DFT results

We ran DFT (PBE) on antifluorite GeMg2 (space group Fm-3m) (at 4.5 GPa) and found that its volume is 20.4 Å³/atom.
We ran PET-MAD-S 1.6+D3(BJ) (machine-learned potential) on OZn (space group F-43m) ((111) biaxial strain, ε = -2%) and found that its volume is 11.4 Å³/atom. When unstrained OZn (P63mc) is measured, the volume is 11.90 Å³/atom (298 K, diffraction).
We ran DFT (r2SCAN) on elpasolite Cs2NaYBr6 (space group Fm-3m) and found that its volume is 36.4 Å³/atom. As measured, it has a volume of 36.12 Å³/atom (diffraction).
When OsRu3Si4 (space group Im-3m) is calculated with PET-OMAD-S (machine-learned potential), the volume is 12.4 Å³/atom.
When cubic ILi is calculated with DFT (PBE), the volume is 27.3 Å³/atom. Measurements on it find a volume of 27.00 Å³/atom (diffraction).
When tetragonal GeS2 (space group I-42d) is calculated with DFT (PBEsol), the volume is 23.4 Å³/atom. Experimentally, it has a volume of 22.88 Å³/atom (diffraction).
When hcp Cd (at 3 GPa) is calculated with PET-OMat-S (machine-learned potential), the volume is 21.2 Å³/atom. In the lab, Cd (P63/mmc) at ambient pressure shows a volume of 21.59 Å³/atom (diffraction).
When CGe (space group R-3m) (uniaxial [0001] strain of +1.2%) is calculated with RPBE, the volume is 13.0 Å³/atom.